Simulation summary

compound; space group; method; calculated band gap [eV]; experiment
Cs4PdBr2; I-42d; HSE06; 1.68; -
EuB2OF6; P1; r²SCAN+rVV10; 2.54; -
ZrTi2; P63/mmc; PBE; 0.00; -
LuCuTe2; P21/m; HSE06; 1.26; -
Cs4Sn3Br12; P4/m; HSE06; 0.00; -
Tl2WO4; P-3m1; r2SCAN; 3.58; -
CaPbF6; R-3; HSE06; 5.82; -
CsBiCl6; R-3; r²SCAN+rVV10; 1.16; -
Lu2MoO6; I41/acd; r2SCAN; 2.42; -
LiNiF3; R-3; r²SCAN+rVV10; 3.47; -
Cs6Na2Sn; Fm-3m; PBE; 0.00; -
CsKZrF6; P3m1; HSE06; 9.17; -
Cs2RbLu3O6; Cmcm; HSE06; 4.41; -
Ge2SeS; P21/m; HSE06+D3; 1.62; Ge2SeS (alloy, Pnma): band gap 1.38 eV (polarised absorption and photoreflectance)
PtBS; P21/c; HSE06; 0.99; -
NaP; P212121; HSE06; 1.57; -
Rb2NaLuF6; Fm-3m; HSE06; 8.76; -
Hg3SnSe2F6; P-3m1; HSE06; 3.50; -
K2VO(O2)2F; Pnma; HSE06; 4.45; -
MgAl2H8; C2/m; HSE06; 4.19; -
CsPb2ReO6; P21/m; r2SCAN; 1.92; -
ordered Sc0.5Al0.5N; R-3m; HSE06; 1.90; -
Sc2MgAlC4; Immm; r2SCAN; 0.00; -
V3O7; Cm; r2SCAN; 0.00; -